Calculated properties

## La11ScAu12Bi16 intermetallic (space group P-4)
PBEsol results
shear modulus: 37 GPa
Young's modulus: 96 GPa

## ScPd2Ga intermetallic (space group Fm-3m)
r2SCAN results
shear modulus: 36 GPa
Young's modulus: 101 GPa

## vanadium boride (V2B) (space group I4/mcm)
r2SCAN results
shear modulus: 208 GPa
Young's modulus: 490 GPa

## FeTi2O5 (space group Cmcm)
r2SCAN results
shear modulus: 62 GPa
Young's modulus: 168 GPa

## Pa5Sc3 (space group P4/mmm)
r2SCAN results
shear modulus: 31 GPa
Young's modulus: 82 GPa

## Cu3Sn intermetallic (space group P63/mmc)
r2SCAN+rVV10 results
shear modulus: 49 GPa
Young's modulus: 131 GPa
experiment: Cu3Sn (Pmmn): shear modulus 41.69 GPa (293 K, from Young's modulus and Poisson's ratio measured in compression); Cu3Sn (ε): Young's modulus 133 GPa

## ZrPdSn (space group Pnma)
r2SCAN results
shear modulus: 53 GPa
Young's modulus: 139 GPa

## SrCu4Zn8 intermetallic (space group I4/mmm)
r2SCAN+rVV10 results
shear modulus: 18 GPa
Young's modulus: 51 GPa